First-principles data

1. CaLaMg (P4/nmm, tetragonal): r2SCAN+rVV10 (remark: the magnetic order is undecided) largest local moment 0.16 μ_B, saturation magnetization 0.00 T, unsigned degree of spin polarisation at E<sub>F</sub> 0.00 %, lowest energy among non-FM spin configurations, referenced to FM 0.0 meV per magnetic atom
2. Y<sub>2</sub>Sc<sub>3</sub>Rh<sub>2</sub> (C2/m, monoclinic): r²SCAN largest local moment 0.09 μ_B, saturation magnetization 0.06 T, unsigned degree of spin polarisation at E<sub>F</sub> 23 %, lowest energy among non-FM spin configurations, referenced to FM 4 meV per magnetic atom
3. Ag<sub>6</sub>(TeO<sub>6</sub>)(O<sub>2</sub>) (R-3, rhombohedral): r²SCAN largest local moment 0.34 μ_B, saturation magnetization 0.00 T, lowest energy among non-FM spin configurations, referenced to FM -13 meV per magnetic atom
4. Mg4VO5 (R-3m): r2SCANh largest local moment 2.16 μ_B, saturation magnetization 0.00 T, lowest energy among non-FM spin configurations, referenced to FM -311 meV per magnetic atom
5. Cs<sub>2</sub>MnCl<sub>4</sub> (I4/mmm, tetragonal): r2SCAN+U+rVV10 largest local moment 4.47 μ_B, saturation magnetization 0.00 T, lowest energy among non-FM spin configurations, referenced to FM -27 meV per magnetic atom [expt.: ordered moment = 4.9 μB (α (low-temperature, K2NiF4 type), for Mn, 4.2 K, neutron diffraction)]
6. Mg<sub>3</sub>VO<sub>4</sub> (Pm-3m, cubic): r2SCAN+U largest local moment 2.19 μ_B, saturation magnetization 0.00 T, lowest energy among non-FM spin configurations, referenced to FM -107 meV per magnetic atom
7. Rh2FeAl (Fm-3m): r²SCAN largest local moment 3.44 μ_B, saturation magnetization 0.99 T, unsigned degree of spin polarisation at E<sub>F</sub> 77 %, lowest energy among non-FM spin configurations, referenced to FM 117 meV per magnetic atom
8. VFe<sub>6</sub>Ge (R3m, rhombohedral): r²SCAN largest local moment 2.85 μ_B, saturation magnetization 1.65 T, unsigned degree of spin polarisation at E<sub>F</sub> 38 %
9. HfMn<sub>2</sub> (P6<sub>3</sub>/mmc, hexagonal): r²SCAN largest local moment 3.19 μ_B, saturation magnetization 0.00 T, unsigned degree of spin polarisation at E<sub>F</sub> 0.00 %, lowest energy among non-FM spin configurations, referenced to FM -199 meV per magnetic atom
10. Gd2Ti2O5Te2 (I4/mmm): r²SCAN (remark: the magnetic order is undecided) largest local moment 6.90 μ_B, saturation magnetization 0.00 T, lowest energy among non-FM spin configurations, referenced to FM -3 meV per magnetic atom
11. LaFeSi<sub>2</sub> (Cmcm, orthorhombic): r²SCAN largest local moment 2.30 μ_B, saturation magnetization 0.00 T, unsigned degree of spin polarisation at E<sub>F</sub> 0.00 %, lowest energy among non-FM spin configurations, referenced to FM -23 meV per magnetic atom
12. alpha-quartz-type FePO4 (P3121): r2SCAN+U largest local moment 3.86 μ_B, saturation magnetization 0.00 T, lowest energy among non-FM spin configurations, referenced to FM -16 meV per magnetic atom [expt.: FePO4 (Pnma): ordered moment = 4.15 μB (for Fe, at 2 K, by neutron diffraction, on a powder)]